Computed values

Calculations on CdSe4Zn3 (#8) (at 12 GPa) with PBE+D3(BJ) yield an average electron effective mass of 0.11 mₑ.
With PBEsol, we obtain for As2In4PSb (#160) ((0001)-plane biaxial strain: +2%) a strain perpendicular to the (0001) plane of -1.225 %.
Calculations on SnS2 (P42/mnm) with r2SCAN+D3(BJ) (remark: doubtful: it includes the strain energy of another functional's geometry) yield a ΔE relative to I4/m of 71.13 meV per atom.
Calculations on Au5Sr (#191) with PET-OMat-S (machine-learned potential) yield a frequency of the lowest Γ-point optical mode (negative values denote imaginary frequencies) of 37.38 1/cm.
With PBEsol, we obtain for Ge2Si2TiV (#5) an electronic DOS in a window of about ±0.2 eV centered on the Fermi energy of 0.353 states/eV per atom.
With PBEsol, we obtain for MoO4Se (#65) (remark: not the ground state) a total magnetic moment per atom of 0.19 μB per atom.
With PBE, we obtain for MgAgAs-type LuNiSb a formation energy per atom of -0.84 eV/atom.
With PW91, we obtain for a sheet of MoTe2 (remark: without LO-TO splitting) a highest Γ-point phonon frequency of 284 1/cm.
With PBE+U, we obtain for CoGeO4V (#62) a cell parameter a of 10.74 Å, a unit-cell edge length b of 6.160 Å and a c-axis length of 5.011 Å.
With LDA, we obtain for trigonal LiNbO3 ((0001) plane strained biaxially by +3%, remaining dimensions unchanged) a computed electronic band gap of 3.33 eV. In the lab, unstrained LiNbO3 (R3c) shows a band gap of 4.0 eV (approximate value).
With PBE, we obtain for FePtPdNi (Pmm2) (+3.6% biaxial strain in the (001) plane) a cell parameter a of 3.892 Å, a unit-cell edge length b of 3.947 Å, a c-axis length of 10.94 Å, a crystallographic density Dx of 12.34 g/cc, an average nearest-neighbor distance of 2.633 Å and a minimum first-shell coordination distance d_min of Ni of 2.562 Å.
With r2SCAN, we obtain for TiVC2 (P4/mmm) an electronic DOS in a window of about ±0.2 eV centered on the Fermi energy of 0.418 states/eV per atom and a mean Fermi velocity ⟨vF⟩ of 4.505 10⁵ m/s.
With LDA, we obtain for GeS2Zn (#99) an electronic DOS in a window of about ±0.2 eV centered on the Fermi energy of 0.183 states/eV per atom and a mean Fermi velocity ⟨vF⟩ of 5.141 10⁵ m/s.
With LDA, we obtain for γ-GeMg2O4 ((110)-plane biaxial strain: +1%) a computed direct band gap of 2.995 eV. Measurements on GeMg2O4 (spinel, Fd-3m) find an optical gap of 5.1 eV (film, spectroscopic ellipsometry).
With r2SCAN, we obtain for MoO6Sr2W (#225) (remark: doubtful) a DOS spin polarization near EF of -49.52 %.
Calculations on Ba2CuSe6Te (#87) with LDA yield an electronic DOS in a window of about ±0.2 eV centered on the Fermi energy of 0.247 states/eV per atom.
Calculations on HfMg4O8Ti (#17) ((001)-plane biaxial strain: +0.8%) with TPSS yield a computed direct band gap of 3.740 eV.
Calculations on GeHfO8TiZr (#82) with r2SCAN yield a computed direct band gap of 3.866 eV.
With PBEsol, we obtain for Be2GeO6Ti (#146) a computed electronic band gap of 3.04 eV.
With PBE, we obtain for CdO3Sn (#8) a cell parameter a of 14.34 Å, a unit-cell edge length b of 3.263 Å, a c-axis length of 5.608 Å, a crystallographic density Dx of 7.066 g/cc, an average nearest-neighbor distance of 2.110 Å and a conventional unit cell angle β of 90.72 degrees. In experiments on CdO3Sn (perovskite type, Pnma), the density is 7.615 g/cm³ (X-ray cell volume).
Calculations on Ca2TeSe (P4/nmm) with PBEsol yield a cell volume per atom of 28.4 Å^3/atom.
Calculations on briartite (Cu2FeGeS4) with PBEsol yield a total magnetic moment per atom of 0.48 μB per atom.
Calculations on AuITe2 (#51) ((001)-plane biaxial strain: -3%) with SevenNet-l3i5 (machine-learned potential) yield a cell volume per atom of 32.0 Å^3/atom. When unstrained AuITe2 (Pmma) is measured, the volume is 30.24 Å³/atom (diffraction).
Calculations on AsB2Cr4Mn (#140) with PBE yield a cell parameter a of 5.582 Å and a c-axis length of 10.70 Å.
With optB88-vdW, we obtain for hexagonal La2O2S ((11-20)-plane biaxial strain: +2.4%) (remark: doubtful: the differences between the cells may be largely numerical noise or rounding; without LO-TO splitting) a highest Γ-point phonon frequency of 403 1/cm.
Calculations on Be (#136) with r2SCAN+D3(BJ) (remark: doubtful: it includes the strain energy of another functional's geometry) yield an E − E_bcc of -43.76 meV per atom.
With MACE-MPA-0 (machine-learned potential), we obtain for Co3MoNb3Ru5 (#25) ([001] axis strained uniaxially by -1%) a cell volume per atom of 14.3 Å^3/atom.
With PBEsol, we obtain for B1-MoN an electronic DOS in a window of about ±0.2 eV centered on the Fermi energy of 0.808 states/eV per atom.
Calculations on MoNbS3Se (#156) with rev-vdW-DF2 yield a crystallographic density Dx of 5.263 g/cc, an average nearest-neighbor distance of 2.465 Å, a cell parameter a of 3.280 Å, a c-axis length of 12.33 Å and a mean distance between the niobium site and the 6 closest atoms of 2.467 Å.
Calculations on OSn (#31) with rev-vdW-DF2 yield a cell volume per atom of 19.0 Å^3/atom. When OSn (P4/nmm) is measured, the volume is 17.48 Å³/atom (diffraction).
Calculations on alpha-MgCl2 (R-3m) (at 1 GPa) with MACE-MPA-0+D3(BJ) (machine-learned potential) yield a frequency of the lowest Γ-point optical mode (negative values denote imaginary frequencies) of 159.5 1/cm.
Calculations on MgO3Zn2 (#36) ((001)-plane biaxial strain: +3%) with PBE yield a cell parameter a of 3.396 Å, a unit-cell edge length b of 17.55 Å, a c-axis length of 5.096 Å, a crystallographic density Dx of 4.441 g/cc, an average nearest-neighbor distance of 2.019 Å and a minimum first-shell coordination distance d_min of Mg of 2.012 Å.